Simulation summary

At the PBE+D2 level, MoSeTe (space group P6₃mc, No. 186) (under biaxial strain of -0.5% in the (0001) plane) shows a volume per atom of 22.7 Å³ per atom.
According to GGA-PBE, TiNi₂AuZn₂ (space group P4mm, No. 99) (under biaxial strain of -0.8% in the (100) plane) has a volume per atom of 13.8 Å³ per atom.
According to r2SCAN+D3(BJ), NbWS₄ (space group Cm, No. 8) (under uniaxial strain of -1.5% in the [010] direction) has a volume per atom of 18.3 Å³ per atom.
According to GGA-PBE, Hf3Nb3Al6C10 (space group P3m1) (at 10 GPa) has a volume per atom of 11.1 Å³ per atom.
Experiment gives unstrained Cu2NiSn (Fm-3m) a volume of 13.26 Å³/atom (diffraction). According to MACE-MPA-0 (machine-learned potential), Cu₂NiSn (space group Pm, No. 6) (under uniaxial strain of -0.5% in the [100] direction) has a volume per atom of 13.8 Å³ per atom.
At the GGA-PBE level, Er₁₀CoGa₅ (space group Fmm2, No. 42) shows a volume per atom of 24.5 Å³ per atom.
According to LDA, ordered Ga₀.₅Al₀.₅Sb (space group Cm, No. 8) (under biaxial strain of +0.8% in the (001) plane) has a volume per atom of 28.5 Å³ per atom.
Experiment gives BN (P63/mmc) a volume of 9.04 Å³/atom (diffraction). According to rev-vdW-DF2, h-BN (space group P63/mmc) has a volume per atom of 9.0 Å³ per atom.
At the GFN1-xTB (tight binding) level, MoSSe (space group P6̄m2, No. 187) (under uniaxial strain of -0.8% in the [11̄00] direction) (remark: doubtful: it relaxed to a cell whose proportions differ from the given one's by over 8%) shows a volume per atom of 18.9 Å³ per atom.
At the SevenNet-l3i5 (machine-learned potential) level, Ba₄Zr₂SnPbO₁₂ (space group I4/mmm, No. 139) shows a volume per atom of 15.5 Å³ per atom.
According to PET-MAD-S 1.6 (machine-learned potential), Ni₄Bi₃Sb (space group P6̄m2, No. 187) (under uniaxial strain of +3% in the [11̄00] direction) has a volume per atom of 19.0 Å³ per atom.
According to r²SCAN, ordered PbGe₂.₅Si₂.₅ (space group P3m1, No. 156) has a volume per atom of 24.2 Å³ per atom.
At the GGA-PBEsol level, Cu₂GeTe₃ (space group Imm2, No. 44) (under biaxial strain of -2% in the (100) plane) shows a volume per atom of 25.7 Å³ per atom.
According to PBE+D3(BJ), HfVSe4 (space group C2/m) has a volume per atom of 21.7 Å³ per atom.
At the GGA-PBEsol level, ordered Sn₀.₅Ge₀.₅Se (space group P4/mmm, No. 123) shows a volume per atom of 23.9 Å³ per atom.
According to GGA-PBE, Li₆CS (space group P6̄m2, No. 187) has a volume per atom of 12.7 Å³ per atom.